DFT (PBEsol) run on cubic perovskite CsCaF₃, pressurized to 6 GPa (remark: without LO-TO splitting) finished: highest Γ-point phonon frequency = 457 cm^-1
MACE-MPA-0 (machine-learned potential) run on ZnCS₃ in No. 167 finished: bulk modulus K = 60 GPa
r2SCAN meta-GGA run on Nb₂AlC MAX phase, (101̄0) plane strained biaxially by -4.5% finished: average volume per atom = 13.7 Å³/atom
PBE+U run on PtCoO₂ delafossite finished: DOS near EF (about ±0.2 eV) = 0.147 states/eV per atom
SevenNet-l3i5+D3(BJ) (machine-learned potential) run on rhombohedral NaN₃ finished: Hill-averaged shear modulus GH = 7.20 GPa, isotropic Young's modulus in the Voigt–Reuss–Hill (VRH) scheme = 20.10 GPa, elastic stiffness constant C11 = 39.70 GPa, elastic stiffness constant C12 = 16.28 GPa, elastic stiffness constant C13 = 25.01 GPa, elastic stiffness constant C33 = 115.1 GPa
DFT (PBEsol) run on InAlN₂ in No. 160, (0001) plane strained biaxially by +3% finished: strain along the (0001) plane normal = -1.509 %
PBE0 run on Sr₂CaNBi in No. 123 (remark: doubtful: it includes the strain energy of another functional's geometry) finished: excess enthalpy over a mechanical mixture of Pm3̄m Ca₃NBi and Pm3̄m Sr₃NBi = 14.24 meV atom⁻¹
DFT (PBEsol) run on NaCl-type KH, in the unit cell of RbH (remark: doubtful) finished: orientationally averaged effective hole mass (harmonic average) = 1.347 m0
PET-OMAD-S (machine-learned potential) run on rock-salt YS in Fm-3m, at 1 GPa finished: longitudinal wave speed cL in a polycrystal = 5.609 km/s, polycrystalline transverse sound velocity = 2.897 km/s, θD^el = 355.0 K; vs measured: YS (Fm-3m): longitudinal speed of sound = 5.79 km/s (from the elastic constants, on a single crystal); YS (Fm-3m) at ambient pressure: transverse speed of sound = 3.181 km/s (single crystal, isotropic average of ultrasonic single-crystal elastic constants), Debye temperature = 358 K (single crystal, calorimetric, low-temperature specific heat)
DFT (PBEsol) run on CaTl in No. 166 finished: average volume per atom = 27.8 Å³/atom; vs measured: CaTl (Pm-3m): volume = 28.47 Å³/atom (diffraction)
r2SCAN meta-GGA run on Pt, under uniaxial strain of +3% in the [110] direction finished: electron-phonon resistivity at 300 K = 10.4 uOhm cm; vs measured: unstrained Pt (Fm-3m): resistivity = 10.6 μΩ cm (wire)
DFT (PBEsol) run on HfMoCO in P3m1, on the lattice of HfMoCN finished: DOS near EF (about ±0.2 eV) = 0.401 states/eV per atom, Fermi-surface average of vF = 2.491 10⁵ m/s, ħω_p (directional average) = 2.566 eV, basal-plane Drude plasma energy ħω_p = 3.065 eV, ωp ∥ c = 0.981 eV, orientation-averaged ρλ product = 20.47 10⁻¹⁶ Ω m²